| Compound | Space group | System | experiment | Functional | Remark | top zone-centre optical mode [1/cm] |
|---|---|---|---|---|---|---|
| Ga₅NAs₄ | #160 | - | - | PET-OMat-S (machine-learned potential) | without LO-TO splitting | 547 |
| half-Heusler ScNiSb | - | - | - | DFT (PBEsol) | without LO-TO splitting | 248 |
| SnZnO₂ | #156 | - | - | SevenNet-0 (machine-learned potential) | without LO-TO splitting | 443 |
| In₂NiF₄ | #139 | - | - | PET-OMat-S (machine-learned potential) | not the ground state; without LO-TO splitting | 416 |
| 4H-Cu | - | - | - | MACE-MPA-0 (machine-learned potential) | without LO-TO splitting | 237 |
| Cr₂MnFe | #123 | - | - | DFT (PBE) | doubtful; without LO-TO splitting | 291 |
| InGa2Al2Sb5 | R3m | - | - | PET-MAD-S 1.6 (machine-learned potential) | without LO-TO splitting | 320 |
| SnSi3C4 | P-43m | -2.4% uniaxial strain along [111] | - | r2SCAN meta-GGA | without LO-TO splitting | 825 |
| ordered Hf₀.₇₅Ti₀.₂₅O₂ | #121 | - | - | DFT (PBE) | without LO-TO splitting | 727 |
| low quartz (SiO₂) | - | (0001) biaxial strain, ε_∥ = +2.25%, ε_⊥ = 0 | unstrained SiO2 (P3221): highest zone-centre phonon 1157 cm⁻¹ (1.5 K, infrared reflectivity fit) | PET-OMAD-S (machine-learned potential) | without LO-TO splitting | 1130 |
| α-Ti | P63/mmc | +0.5% biaxial strain in the (0001) plane | - | PET-MAD-S 1.6 (machine-learned potential) | without LO-TO splitting | 192 |
| CuAu-ordered Al₀.₅Ga₀.₅N | - | (001) biaxial strain, ε_∥ = +2%, ε_⊥ = 0 | - | r2SCAN+D3(BJ) | without LO-TO splitting | 678 |
| ordered Mg₀.₅Zn₀.₅O | #166 | - | - | PBE+U+D3(BJ)-ATM | without LO-TO splitting | 538 |
| PbMg₄S₅ | #139 | - | - | PET-MAD-S 1.6 (machine-learned potential) | without LO-TO splitting | 355 |
| WZ InAs | - | (0001) biaxial strain, ε_∥ = -4.5%, ε_⊥ = 0 | InAs (P63mc): highest zone-centre phonon 217.2 cm⁻¹ (nanostructure, 78 K, Raman scattering) | GFN1-xTB (tight binding) | without LO-TO splitting | 278 |
| SnWO5 | Pm | - | - | SevenNet-l3i5 (machine-learned potential) | without LO-TO splitting | 848 |
| Cu₂AuAl | #225 | - | - | MACE-MPA-0 (machine-learned potential) | without LO-TO splitting | 231 |
| Pd₂Fe₃ | #166 | - | - | EAM (force field) | without LO-TO splitting | 249 |
| ordered Mg₀.₇₅Zn₀.₂₅Se | #123 | - | - | DFT-LDA | without LO-TO splitting | 250 |
| Li₂CuSb | #216 | +1% biaxial strain parallel to (001) | - | DFT (PBEsol) | without LO-TO splitting | 364 |
| SiGe | Imm2 | -2% biaxial strain in the (001) plane | Si0.5Ge0.5 (diamond-type random alloy, Fd-3m): highest zone-centre phonon 490 cm⁻¹ (film, 300 K, Raman scattering) | SevenNet-0 (machine-learned potential) | without LO-TO splitting | 398 |
| Ga₂Al₅As₅Sb₂ | #160 | - | - | DFT (PBEsol) | without LO-TO splitting | 369 |
| As₂Te₃ | - | free-standing 2D crystal, uniaxially strained by +1.5% along a shortest lattice vector, transverse dimensions unchanged | - | DFT (PBEsol) | without LO-TO splitting | 208 |
| PtPdGeSi | #11 | - | - | PET-OMat-S (machine-learned potential) | without LO-TO splitting | 352 |
| ordered KAgSe₀.₅Te₀.₅ | #99 | uniaxial strain ∥ [001]: +0.8% | - | PET-OMat-S+D3(BJ) (machine-learned potential) | without LO-TO splitting | 148 |
| calcite-type AlBO₃ | - | - | - | DFT (PBEsol) | without LO-TO splitting | 1250 |
| geikielite (MgTiO3) | R-3 | - | highest zone-centre phonon 714 cm⁻¹ (powder, 293 K, Raman spectroscopy) | DFT (PBEsol) | without LO-TO splitting | 702 |
| GaAl3Sb4 | Cm | - | - | DFT (PBEsol) | without LO-TO splitting | 317 |
| hcp Mg | P63/mmc | -1.5% biaxial strain in the (10-10) plane | unstrained Mg (hcp, P63/mmc): highest zone-centre phonon 7.23 THz, or 241 cm⁻¹ (290 K, Γ3+ mode, from force-constant fit to measured phonon data) | PET-OMAD-S (machine-learned potential) | without LO-TO splitting | 264 |
| PtIrAgCu | P3m1 | - | - | MACE-MPA-0 (machine-learned potential) | without LO-TO splitting | 194 |
| ordered Mg₀.₅Hg₀.₅S | #123 | - | - | PET-MAD-S 1.6 (machine-learned potential) | without LO-TO splitting | 269 |
| NbP | #187 | in the WP lattice | unstrained NbP (I41md): highest zone-centre phonon 391 cm⁻¹ (single crystal, Raman at room temperature) | PET-OMAD-S (machine-learned potential) | without LO-TO splitting | 445 |